| Crystal | Symmetry | Theory | Volume per atom [Å^3/atom] | expt. |
|---|---|---|---|---|
| orthorhombic ordered Mg0.8Cd0.2O | Immm, orthorhombic | MACE-MPA-0 (machine-learned potential) | 10.5 | - |
| B1 cesium fluoride | - | PBE+D3(BJ) | 27.7 | volume 27.11 Å³/atom (diffraction) |
| rhombohedral ordered ScIn0.5Al0.5O3 | R3, rhombohedral | PBE | 11.4 | - |
| NaLiBa2H6 | I4/mmm | PBE | 14.1 | - |
| tetragonal CsAgO | I4/mmm, tetragonal | SevenNet-l3i5 (machine-learned potential) | 28.7 | volume 26.96 Å³/atom (diffraction) |
| delta′-NbN | P63/mmc | SevenNet-0 (machine-learned potential) | 11.0 | volume 10.55 Å³/atom (diffraction) |
| monoclinic Pt4Tl2Bi3I3 | Cm, monoclinic | PBE+D3(BJ) | 27.7 | - |
| tetragonal SnPbTe2 | P4/mmm, tetragonal | PBEsol | 32.2 | - |
| B2 AlRu | Pm-3m | PBE | 13.6 | volume 13.39 Å³/atom (diffraction) |
| alpha-Ta2C | P-3m1 | r²SCAN | 13.8 | volume 13.77 Å³/atom (293 K, diffraction) |
| rhombohedral CdPb | R-3m, rhombohedral | PBEsol | 26.2 | - |
| zinc blende cadmium telluride | - | PBE+D3(BJ) | 35.2 | volume 34.01 Å³/atom (diffraction) |
| Bi2Sb2SeTe5 | Pm | PBE+D3(BJ) | 31.8 | - |
| monoclinic Ti2PtNiSi2 | P21/m, monoclinic | MACE-MPA-0 (machine-learned potential) | 14.2 | - |
| BAlPSb | R3m | MACE-MPA-0 (machine-learned potential) | 20.0 | - |
| hexagonal close-packed nickel | - | PBE | 10.9 | Ni (Fm-3m): volume 10.94 Å³/atom (293 K, diffraction) |